Simulation summary

According to DFT-PBEsol, LaScO3 in P3m1 has a lowest optical-branch frequency at the BZ center (negative for an imaginary mode) of 133.7 1/cm, a direction-averaged optical dielectric constant of 5.080, a direction-averaged n(0) of 2.254 and a ne − no of -0.053. In experiments on LaScO3 (Pnma), the refractive index is 2.15 (film, ellipsometry at 400 nm).
At the SevenNet-0 (machine-learned potential) level, Al6P3AsSb2 in Pm shows a lowest optical-branch frequency at the BZ center (negative for an imaginary mode) of 50.48 1/cm.
At the optB88-vdW level, tetragonal silicon(IV) sulfide shows a lowest optical-branch frequency at the BZ center (negative for an imaginary mode) of 126.5 1/cm.
According to PET-OMat-S (machine-learned potential), CoPtNi2Si4 in Pm, #6 has a lowest optical-branch frequency at the BZ center (negative for an imaginary mode) of 73.06 1/cm.
At the SevenNet-0 (machine-learned potential) level, Sn3Se2Te in P-3m1, #164 (biaxial ε∥ = -0.75%, (0001) plane) shows a lowest optical-branch frequency at the BZ center (negative for an imaginary mode) of -48.34 1/cm.
According to MACE-MPA-0 (machine-learned potential), InGa2Al3P6 in P31m, #157 has a lowest optical-branch frequency at the BZ center (negative for an imaginary mode) of 89.29 1/cm.
At the MACE-MPA-0 (machine-learned potential) level, LiMgPdSn-type MnFeCoSi shows a lowest optical-branch frequency at the BZ center (negative for an imaginary mode) of 200.4 1/cm.
According to DFT-PBEsol, wurtzite aluminium antimonide in P6_3mc, #186 has a lowest optical-branch frequency at the BZ center (negative for an imaginary mode) of 44.36 1/cm.